Formula  Symmetry  Theory  Bulk modulus B_0 [GPa]  lab value
monoclinic neodymium molybdenum chromium boride (Nd3MoCr2B12)  No. 12  r2SCAN  196  -
tetragonal Ge1 Li2 O8 V2  No. 81  r2SCAN  31  -
orthorhombic chromium(III) fluoride (CrF3)  No. 63  r2SCAN+U  45  CrF3 (R-3c): bulk modulus = 29.2 GPa (high-pressure neutron powder diffraction)
tetragonal copper zinc oxide (Cu2ZnO2)  No. 92  r2SCAN  120  -